GGA-PBEsol run on 6R-CaSi2, Na_Ca, 1 out of 8 finished: lattice constant a = 3.841 Å, lattice constant c = 30.16 Å, ⟨d⟩ from the doped site to its 7 NNs = 3.037 Å, lattice volume change on a per-atom basis = 0.507 %
DFT-LDA run on ScYN2 (space group No. 156), Zr_Y (site 2 of 3), 11.1% Zr-doped finished: lattice constant a = 3.266 Å, lattice constant c = 15.96 Å, ⟨d⟩ from the doped site to its 6 NNs = 2.252 Å, lattice volume change on a per-atom basis = -1.205 %
GGA-PBEsol run on SnZnCu2S4 (space group No. 82), -0.8% biaxial strain in the (001) plane finished: lattice constant a = 5.339 Å, lattice constant c = 10.88 Å; vs observed: unstrained SnZnCu2S4 (I-4): a = 5.434, c = 10.838 Å (single crystal, off-stoichiometric, Cu/(Zn+Sn)=0.99, Zn/Sn=0.90)
GGA-PBEsol run on In2YAl3N6 (space group Cm) finished: lattice constant a = 12.47 Å, unit-cell edge length b = 3.339 Å, lattice constant c = 7.823 Å, mass per unit volume = 5.100 g/cm3, mean nearest-neighbor separation = 1.958 Å, Y–neighbour distance averaged over the 4 closest atoms = 2.198 Å
GGA-PBEsol run on LiGaGe-type ZnLiSb, S_Sb, 12.5% S-doped finished: lattice constant a = 4.374 Å, lattice constant c = 7.026 Å, ⟨d⟩ from the doped site to its 10 NNs = 2.869 Å, lattice volume change on a per-atom basis = -1.885 %
r²SCAN run on Ge3Si2C (space group No. 156), Ga_Si (next to 4 Ge), 1 out of 8 finished: lattice constant a = 3.667 Å, lattice constant c = 9.279 Å, ⟨d⟩ from the doped site to its 4 NNs = 2.349 Å, lattice volume change on a per-atom basis = 0.008 %
GGA-PBE run on PdPtSi (space group No. 119), Ni_Pd, 1 out of 8 finished: lattice constant a = 4.044 Å, lattice constant c = 5.694 Å, ⟨d⟩ from the doped site to its 4 NNs = 2.420 Å, lattice volume change on a per-atom basis = -1.113 %
GGA-PBEsol run on MnFeTi2O6 (space group R3), Cu substituting for Mn, 1 in 4 finished: lattice constant a = 5.033 Å, lattice constant c = 13.81 Å, ⟨d⟩ from the doped site to its 6 NNs = 2.181 Å, lattice volume change on a per-atom basis = -0.203 %
GGA-PBE run on ordered Mg0.25Hg0.25Zn0.5Te (space group No. 115), Cu_Zn, 1 out of 8 finished: lattice constant a = 4.466 Å, lattice constant c = 12.91 Å, ⟨d⟩ from the doped site to its 4 NNs = 2.614 Å, lattice volume change on a per-atom basis = -0.979 %
GGA-PBEsol run on NbKO3 (space group No. 38) finished: lattice constant a = 3.963 Å, unit-cell edge length b = 5.681 Å, lattice constant c = 5.698 Å; vs observed: a = 4.007 Å (perovskite, on the paper's own axes)
GGA-PBEsol run on HfCdO3 (space group No. 161), Ta_Hf, 1 out of 6 finished: lattice constant a = 5.551 Å, lattice constant c = 14.13 Å, ⟨d⟩ from the doped site to its 6 NNs = 2.002 Å, lattice volume change on a per-atom basis = -0.293 %
GGA-PBE run on alpha-GeTe (space group No. 160), Sb_Te, 1 out of 16 finished: lattice constant a = 4.205 Å, lattice constant c = 10.86 Å, ⟨d⟩ from the doped site to its 3 NNs = 2.807 Å, lattice volume change on a per-atom basis = -1.192 %
GGA-PBE run on WTiO4 (space group I-4m2) finished: lattice constant a = 3.932 Å, lattice constant c = 8.708 Å, mass per unit volume = 7.294 g/cm3, mean nearest-neighbor separation = 1.968 Å, shortest nearest-neighbor distance = 1.967 Å
r²SCAN run on Al3Ir (space group No. 166) finished: lattice constant a = 2.878 Å, lattice constant c = 25.19 Å, mass per unit volume = 7.531 g/cm3, mean nearest-neighbor separation = 2.623 Å, shortest nearest-neighbor distance = 2.567 Å
GGA-PBEsol run on FeB-type TiSi (space group No. 62) finished: lattice constant a = 6.455 Å, unit-cell edge length b = 3.622 Å, lattice constant c = 4.963 Å; vs observed: a = 6.55, b = 3.64, c = 4.99 Å (published cell of synthetic TiSi, on the paper's own axes)
GGA-PBE run on chalcopyrite InCuTe2, Hg_In, 1 out of 8 finished: lattice constant a = 6.274 Å, lattice constant c = 12.67 Å, ⟨d⟩ from the doped site to its 4 NNs = 2.865 Å, lattice volume change on a per-atom basis = -0.455 %
PBE+D3(BJ) run on Sb2STe2 (space group P1) finished: lattice constant a = 4.143 Å, unit-cell edge length b = 10.14 Å, lattice constant c = 10.92 Å
GGA-PBEsol run on Ge3Si3N8 (space group R3), B substituting for Si, 1 in 6 finished: lattice constant a = 9.286 Å, lattice constant c = 5.707 Å, ⟨d⟩ from the doped site to its 4 NNs = 1.615 Å, lattice volume change on a per-atom basis = -2.445 %
GGA-PBE run on gamma-CuTi finished: lattice constant a = 3.127 Å, lattice constant c = 5.925 Å; vs observed: a = 3.12, c = 5.92 Å (B11)
GGA-PBEsol run on ordered Sn0.5Ge0.25Si0.25O2 (space group No. 47) finished: lattice constant a = 3.008 Å, unit-cell edge length b = 6.415 Å, lattice constant c = 6.520 Å, mass per unit volume = 6.153 g/cm3, mean nearest-neighbor separation = 1.908 Å, Sn–neighbour distance averaged over the 6 closest atoms = 2.012 Å
PBE+D3(BJ) run on ordered GaTe0.5Se0.5 (space group No. 160) finished: lattice constant a = 3.936 Å, lattice constant c = 24.19 Å, mass per unit volume = 5.310 g/cm3, mean nearest-neighbor separation = 2.512 Å, average interlayer spacing = 8.063 Å
GGA-PBEsol run on AlNiCo2 (space group No. 139), Pd_Ni, 1 out of 8 finished: lattice constant a = 3.536 Å, lattice constant c = 7.094 Å, ⟨d⟩ from the doped site to its 12 NNs = 2.551 Å, lattice volume change on a per-atom basis = 1.478 %
GGA-PBEsol run on Mg2GeSiO6 (space group R3) finished: lattice constant a = 4.872 Å, lattice constant c = 13.67 Å
GGA-PBEsol run on Sn2AuPd (space group No. 164) finished: lattice constant a = 4.151 Å, lattice constant c = 5.608 Å, mass per unit volume = 10.73 g/cm3, mean nearest-neighbor separation = 2.752 Å, shortest nearest-neighbor distance = 2.735 Å
GGA-PBEsol run on Mo2WNb2 (space group No. 166) finished: lattice constant a = 4.507 Å, lattice constant c = 13.80 Å, mass per unit volume = 11.52 g/cm3, mean nearest-neighbor separation = 2.735 Å, shortest nearest-neighbor distance = 2.723 Å
PBE+D3(BJ) run on Al2SeS (space group P-6m2), under +1.5% of biaxial strain in the (0001) plane (on the ordered crystal's own axes) finished: lattice constant a = 3.691 Å, lattice constant c = 15.86 Å
GGA-PBEsol run on Mo3TiCN3 (space group No. 156), P_C, 1 out of 4 finished: lattice constant a = 2.879 Å, lattice constant c = 11.26 Å, ⟨d⟩ from the doped site to its 6 NNs = 2.294 Å, lattice volume change on a per-atom basis = 2.738 %
r²SCAN+D3(BJ) run on Mo3TaS8 (space group No. 25) finished: lattice constant a = 3.213 Å, unit-cell edge length b = 12.21 Å, lattice constant c = 5.569 Å
GGA-PBEsol run on ordered In0.2Al0.8P0.4As0.6 (space group No. 160) finished: lattice constant a = 4.009 Å, lattice constant c = 49.29 Å
GGA-PBEsol run on wurtzite ZnTe (space group P63mc) finished: lattice constant a = 4.269 Å, lattice constant c = 7.029 Å, mass per unit volume = 5.776 g/cm3, mean nearest-neighbor separation = 2.620 Å, shortest nearest-neighbor distance = 2.620 Å; vs observed: a = 4.31, c = 7.09 Å (wurtzite, 298 K); ZnTe (cubic, F-43m): density 5.72 g/cm³ (298 K)
GGA-PBE run on Pd3NaO4 (space group No. 223), Hf_Na, 1 out of 4 finished: lattice constant a = 5.766 Å, ⟨d⟩ from the doped site to its 8 NNs = 2.263 Å, lattice volume change on a per-atom basis = 2.028 %
GGA-PBE run on monoclinic Ga2S3 (space group Cc) finished: lattice constant a = 11.45 Å, unit-cell edge length b = 6.565 Å, lattice constant c = 7.148 Å, mass per unit volume = 3.400 g/cm3, mean nearest-neighbor separation = 2.287 Å, β angle of the conventional unit cell = 121.1 °; vs observed: a = 11.127, b = 6.412, c = 7.038 Å (monoclinic alpha'-Ga2S3, 300 K, powder XRD, on the paper's own axes), density 3.6 g/cm³